[PBEsol] TiSiC2 in R3m, +1.6% uniaxial strain along [0001], other dimensions held: lowest ω_opt(Γ) (< 0 if imaginary) = 163.8 cm^-1
[MACE-MPA-0 (machine-learned potential)] InAl₅N₅Sb in P3m1: lowest ω_opt(Γ) (< 0 if imaginary) = 44.44 cm^-1
[PBEsol] LiLa₄AuO₈ in Cmmm, +1.5% uniaxial deformation along [001]: lattice parameter along the a axis = 5.698 Å, unit-cell edge length b = 12.32 Å, c-axis length = 5.800 Å, ρ = 7.237 g/cm^3, average nearest-neighbor distance = 2.225 Å, shortest Au–neighbor distance in the first coordination shell = 2.013 Å [experimental value: LiLa4AuO8 (Cmmm): a = 5.762, b = 12.466, c = 5.768 Å (diffraction, on the paper's own axes)]
[PET-OMAD-S (machine-learned potential)] CaMg₂Bi₂ in P3̄m1: average volume per atom = 29 Å³ per atom [experimental value: volume 29.57 Å³/atom (173 K, diffraction)]
[HSE06@PBE] Ge4SSeTe2 in Pm, at 1.5 GPa: calculated minimum direct band gap = 0.860 eV
[Stillinger-Weber (force field)] ordered Hg₀.₅Cd₀.₅S₀.₅Te₀.₅ in P4̄m2: K_0 = 50 GPa
[LDA] FeCoNi in Imm2, +3% uniaxial deformation along [010]: lattice parameter along the a axis = 2.370 Å, unit-cell edge length b = 3.585 Å, c-axis length = 7.240 Å, ρ = 9.367 g/cm^3, average nearest-neighbor distance = 2.370 Å, shortest Co–neighbor distance in the first coordination shell = 2.370 Å
[PBE+D3(BJ)] BiI (bismuth(I) iodide) in P6₃/mmc: average DOS within approximately ±0.2 eV of the Fermi level = 1.113 states/eV per atom, mean Fermi speed = 4.657 10⁵ m/s, ΔE relative to C2/m = 751.4 meV/atom
[PBE] RhAuPb₄ in I422, ε_biax = +2% in the (001) plane: average DOS within approximately ±0.2 eV of the Fermi level = 0.580 states/eV per atom, strain energy per atom = 5.974 meV/atom, average in-plane normal stress (+ tensile, − compressive) = 1.952 GPa
[revPBE] InAsS₄, two-dimensional (2D) nanosheet, isotropic in-plane strain of +2%: calculated E_g = 0.0 eV
[PBE] HfSi₂O₆ in C222, strained +4.5% in shear between [001] and [100]: calculated E_g = 4.9 eV
[LDA] Cd₇S₆Se in R3m: formation energy from the elements = -0.6 eV per atom
[SevenNet-l3i5+D3(BJ) (machine-learned potential)] C in Ia-3, -2.4% biaxial strain in the (110) plane: strain energy per atom = 15.96 meV/atom, average in-plane normal stress (+ tensile, − compressive) = -19.84 GPa
[MACE-MPA-0 (machine-learned potential)] Sc₂PbZrO₆ in Pmn2₁, +4.5% uniaxial deformation along [100]: strain energy per atom = 11.31 meV/atom, axial stress under uniaxial loading (tensile positive) = 5.999 GPa
[PBE] IrO₂ (iridium(IV) oxide) in P4₂/mnm (remark: doubtful: it includes the strain energy of another functional's geometry): formation energy from the elements = -0.8 eV per atom [experimental value: formation enthalpy -249.4 kJ/mol]
[LDA] Sc in Fm-3m: average DOS within approximately ±0.2 eV of the Fermi level = 1.808 states/eV per atom, mean Fermi speed = 2.753 10⁵ m/s
[PBEsol] PbCd4S5 in I4/mmm: ρ = 6.473 g/cm^3, average nearest-neighbor distance = 2.680 Å, lattice parameter along the a axis = 3.914 Å, c-axis length = 27.37 Å, average distance from the Cd site to its 6 nearest neighbors = 2.747 Å
[LAK] W₂AlNi in Pmm2, under an applied pressure of 8 GPa: total density of states (TDOS) at E_F = 0.923 states/eV per atom, mean Fermi speed = 2.620 10⁵ m/s
[r²SCAN] MgAl₃B₈ in C2/m (remark: doubtful): average DOS within approximately ±0.4 eV of the Fermi level = 0.096 states/eV per atom
[r2SCAN+rVV10] Zr₂W₂C₃ in R3m (remark: doubtful: it includes the strain energy of another functional's geometry): formation energy from the elements = -0.5 eV per atom
[PET-OMAD-S (machine-learned potential)] Ge₃Ti₅C₅Sn₃ in P3m1 (remark: doubtful: it includes the strain energy of another functional's geometry): formation energy from the elements = 0.3 eV per atom
[PBE] K₂PtH₆ (potassium hexahydridoplatinate(IV)) in Fm3̄m: ρ = 3.348 g/cm^3, average nearest-neighbor distance = 1.936 Å, lattice parameter along the a axis = 8.214 Å, mean first-shell distance at the H site = 1.652 Å
[optB88-vdW] Mg14ZnSb in P-6m2: average DOS within approximately ±0.4 eV of the Fermi level = 0.396 states/eV per atom
[PET-OMAD-S (machine-learned potential)] TiWO₅ in Pmn2₁, ε_biax = +1% in the (001) plane: strain energy per atom = 2.091 meV/atom, average in-plane normal stress (+ tensile, − compressive) = 2.518 GPa
[PBE] Be2Ta in Fd-3m: calculated E_g = 0.0 eV
[PET-MAD-S 1.6 (machine-learned potential)] SnSi₄CGe₄ in Cm: modulus of rigidity (Hill average) = 54.70 GPa, Young's modulus (Voigt–Reuss–Hill average) = 135.3 GPa, VRH Poisson's ratio = 0.237, empirical-model Hv = 8.259 GPa, longitudinal acoustic velocity (polycrystalline average) = 5.951 km/s, v_t (polycrystal) = 3.494 km/s
[LDA] PbSiS₂F₂ in Pmn2₁: reciprocal of the direction-averaged inverse hole effective mass = 1.353 m₀
[LDA] ordered Ga₀.₆Al₀.₄P in Cm, -3% uniaxial deformation along [100]: longest P–neighbour distance in the first coordination sphere = 2.345 Å, mean transverse strain ε_trans = 0.672 %
[rev-vdW-DF2] Al₃B₅N₈ in Pmm2, under an applied pressure of 3 GPa (remark: doubtful): conduction-band effective mass = 0.83 m₀
[PBE] AuCo₄In₃ in P6̄m2, under an applied pressure of 7.5 GPa: magnetization M = 0.8 μB per atom
[PBEsol] B-type gadolinium sesquioxide: lattice parameter along the a axis = 14.00 Å, unit-cell edge length b = 3.543 Å, c-axis length = 8.694 Å, ρ = 8.505 g/cm^3, average nearest-neighbor distance = 2.260 Å, conventional unit cell angle β = 100.0 deg [experimental value: a = 14.07, b = 3.57, c = 8.75 Å (monoclinic, powder XRD, on the paper's own axes), density 8.298 g/cm³ (monoclinic)]
[EAM (force field)] TiCo₂Cu in P3m1: elastic modulus C44 = 39.73 GPa, VRH Poisson's ratio = 0.348, longitudinal acoustic velocity (polycrystalline average) = 4.856 km/s, v_t (polycrystal) = 2.344 km/s, Θ_D (elastic) = 333.2 K